r2SCAN gives trigonal Fe3LaO9Sr2 (P-3m1) (+1% biaxial strain parallel to (0001)) an average volume per atom of 11.6 Å³ per atom.

r2SCAN+rVV10 gives HfNbS3Te (P3m1) an average volume per atom of 22.6 Å³ per atom.

MACE-MPA-0 (machine-learned potential) predicts that tetragonal Al2La4O (I4/mmm) has an average volume per atom of 28.1 Å³ per atom.

PET-OMAD-S (machine-learned potential) gives rhombohedral IrMo (R-3m) an average volume per atom of 14.6 Å³ per atom. Experimentally, IrMo (Pmma) has a volume of 14.64 Å³/atom (diffraction).

r2SCAN+D3(BJ) predicts that La2SeO5 (Aem2) has an average volume per atom of 16.5 Å³ per atom.

LDA gives W2Co2Ni3 (Cmmm) (spins parallel) an average volume per atom of 11.6 Å³ per atom.

HSE06 predicts that cubic SnW3 (Pm-3n) has an average volume per atom of 16.6 Å³ per atom.

r2SCAN+rVV10 predicts that hexagonal SSeSn (P63mc) has an average volume per atom of 24.6 Å³ per atom.